DFT results

triclinic C12H8N2O4 (P-1), pressurized to 1 GPa | HSE06+D3 | volume: 9 Å³/atom; vs experimental value: C12H8N2O4 (P-1) at ambient pressure: volume = 9.78 Å³/atom (298 K, diffraction)